Simulation summary

Calculations on the neutral oxygen self-interstitial (O$_{i}$) in Ta$_{2}$ScLaO$_{8}$ (Cm) (24-atom cell) with GGA-PBE yield a computed widest gap near the Fermi level of 3.216 eV and a computed gap between filled and empty levels of 3.216 eV. Calculations on GaIn$_{3}$Se$_{3}$S (P3m1) (under -1.6% of biaxial strain in the (0001) plane (on the ordered crystal's own axes)) with PBE+D3(BJ) yield a computed widest gap near the Fermi level of 0.716 eV and a computed gap between filled and empty levels of 0.716 eV. Calculations on a neutral missing scandium atom (V$_{Sc}$) (site 2 of 3) in AlSc$_{3}$YN$_{5}$ (R3m) (30-atom cell) with AM05 yield a computed widest gap near the Fermi level of 0.482 eV and a computed gap between filled and empty levels of 0.000 eV. With GGA-PBEsol, we obtain for the neutral oxygen self-interstitial (O$_{i}$) in Ca$_{3}$SiO (Imma) (30-atom cell) a computed widest gap near the Fermi level of 0.225 eV and a computed gap between filled and empty levels of 0.225 eV. In experiments on undoped Ca3SiO (Imma), the band gap is 0.87 eV (powder, diffuse reflectance). Calculations on ScGaO$_{3}$ (Cm) with PBE0+D3(BJ)-ATM yield a computed widest gap near the Fermi level of 5.216 eV and a computed gap between filled and empty levels of 5.216 eV. With HSE06@PBE, we obtain for Al substituting for Ge in α-cristobalite GeO2 (P41212) (1 in 8) a computed widest gap near the Fermi level of 4.579 eV, a computed gap between filled and empty levels of 0.645 eV, a net spin moment of the cell of 1 μB and a largest spin moment on one atom of 0.121 μB. Measurements on undoped GeO2 (rutile, P42/mnm) find a band gap of 4.68 eV (10 K, optical absorption). Calculations on oxygen replacing nitrogen (O$_{N}$) (next to 6 Al) in GaAl$_{3}$N$_{4}$ (Pm$\bar{3}$m) (1 in 16) with r2SCAN+D3(BJ) yield a computed widest gap near the Fermi level of 2.409 eV and a computed gap between filled and empty levels of 0.000 eV. Experimentally, Al0.75Ga0.25N (alloy, wurtzite, P63mc) has a band gap of 5.25 eV (film, 300 K, deep-UV photoluminescence). Calculations on a neutral missing beryllium atom (V$_{Be}$) (next to 4 Se) in Be$_{4}$CdSSe$_{4}$ (Imm2) (30-atom cell) with GGA-PBE (remark: doubtful: the moment doesn't fit the electron count, so bands are partly filled on this k-mesh) yield a computed widest gap near the Fermi level of 2.429 eV and a computed gap between filled and empty levels of 0.000 eV. With HSE, we obtain for aluminum replacing silicon (Al$_{Si}$) in 2H-SiC (under -0.5% of biaxial strain in the (0001) plane, 25% Al) (remark: doubtful: the cells may be in different spin or electronic states, so their differences needn't come from the stated change) a computed widest gap near the Fermi level of 1.571 eV. In experiments on undoped SiC (2H, P63mc), the band gap is 3.3 eV (indirect). With r2SCAN+rVV10, we obtain for a neutral missing nitrogen atom (V$_{N}$) (site 2 of 2) in β-Si$_{3}$N$_{4}$ (42-atom cell) a computed widest gap near the Fermi level of 2.632 eV and a computed gap between filled and empty levels of 0.000 eV. Experimentally, undoped Si3N4 (amorphous) has a band gap of 5.0 eV (298 K). Calculations on silicon replacing phosphorus (Si$_{P}$) (site 3 of 4) in SnGeP$_{4}$O$_{14}$ (P1) (25% Si) with HSE yield a computed widest gap near the Fermi level of 4.881 eV, a computed gap between filled and empty levels of 0.675 eV, a net spin moment of the cell of 1 μB and a largest spin moment on one atom of 0.399 μB. With LDA, we obtain for HfY$_{2}$SiO$_{7}$ (Cm) a computed widest gap near the Fermi level of 4.592 eV and a computed gap between filled and empty levels of 4.592 eV. With GGA-PBE, we obtain for germanium replacing phosphorus (Ge$_{P}$) (site 1 of 5) in AlIn$_{4}$P$_{5}$ (R3m) (5% Ge) a computed widest gap near the Fermi level of 0.832 eV and a computed gap between filled and empty levels of 0.000 eV. Experiment gives Al0.2In0.8P (P63mc) a band gap of 1.8 eV (nanostructure, 300 K, broad cathodoluminescence peak assigned to the shell). Calculations on SnC (P6$_{3}$mc) with LDA+SOC yield a computed widest gap near the Fermi level of 0.885 eV and a computed gap between filled and empty levels of 0.885 eV. Calculations on tungsten replacing niobium (W$_{Nb}$) in ferroelectric NbLiO$_{3}$ (R3c) (1 in 8) with SCAN yield a computed widest gap near the Fermi level of 3.010 eV and a computed gap between filled and empty levels of 0.000 eV. Experiment gives undoped NbLiO3 (R3c) a band gap of 4.0 eV (approximate). Calculations on oxygen replacing nitrogen (O$_{N}$) (next to 1 Ge and 2 Si) in GeSi$_{5}$N$_{8}$ (I$\bar{4}$) (1 in 16) with PBE0@PBE yield a computed widest gap near the Fermi level of 1.942 eV, a computed gap between filled and empty levels of 1.800 eV, a net spin moment of the cell of 0.985 μB and a largest spin moment on one atom of 0.221 μB. With HSE06+D3(BJ), we obtain for Si substituting for As (next to 4 Al) in GaAl2PAs2 (P3m1) (1 in 8) a computed widest gap near the Fermi level of 1.536 eV and a computed gap between filled and empty levels of 0.000 eV. Calculations on a neutral missing lithium atom (V$_{Li}$) in Mn$_{3}$CdLi$_{2}$O$_{8}$ (R$\bar{3}$m) (28-atom cell) with r²SCAN yield a computed widest gap near the Fermi level of 1.613 eV and a computed gap between filled and empty levels of 0.000 eV.